Calculated properties

Within r²SCAN, U<sub>2</sub>ZrB<sub>2</sub>N<sub>3</sub> (No. 65) is found to have a volume of 12 Å^3/atom. P<sub>6</sub>S<sub>3</sub> (No. 15) was studied in r2SCAN+D4, where its total magnetic moment per atom equals 0.0 Bohr magnetons per atom. NaBH4 (Ama2) was studied in r²SCAN, where its volume equals 10 Å^3/atom. Within r²SCAN, BaSn (Cmcm) is found to have a modulus of rigidity (G) of 18 GPa and a Young's modulus of 45 GPa. Within r2SCANh, RbCaAs (P4/nmm) is found to have a calculated E<sub>g</sub>^dir of 2.48 eV, a mass per unit volume of 3.17 g/cc and a decomposition energy ΔE<sub>d</sub> (compound minus competing phases) of -102 meV atom⁻¹. As measured, Sn (I41/amd) has a volume of 27.06 Å³/atom (298 K, diffraction). Sn (No. 88) was studied in r²SCAN, where its volume equals 31 Å^3/atom. the barium copper oxide BaCu<sub>2</sub>O<sub>3</sub> (No. 141) was studied in r²SCAN, where its maximum atomic magnetic moment μ<sub>max</sub> equals 0.56 μB, its magnetic polarization J equals 0.00 T and its energy of the lowest non-ferromagnetic order relative to the ferromagnetic state equals -52 meV per magnetic atom. Within HSE, the samarium thorium oxide Sm<sub>2</sub>Th<sub>3</sub>O<sub>9</sub> (No. 119) (remark: 4f levels left out) is found to have a calculated E<sub>g</sub>^dir of 4.39 eV. Within r2SCAN+rVV10, BiZnO<sub>2</sub>Br (No. 99) is found to have a volume of 19 Å^3/atom. Na2FeGeS4 (I-4) was studied in r²SCAN, where its total magnetic moment per atom equals 0.5 Bohr magnetons per atom. Within r2SCAN+rVV10, CsAgSiCl<sub>6</sub> (No. 4) is found to have a mass per unit volume of 3.18 g/cc, a decomposition energy ΔE<sub>d</sub> (compound minus competing phases) of 19 meV atom⁻¹ and a cohesive energy per atom of 3.34 eV/atom. Within r²SCAN, AgAu<sub>3</sub> intermetallic (No. 59) is found to have a total magnetic moment per atom of 0.0 Bohr magnetons per atom.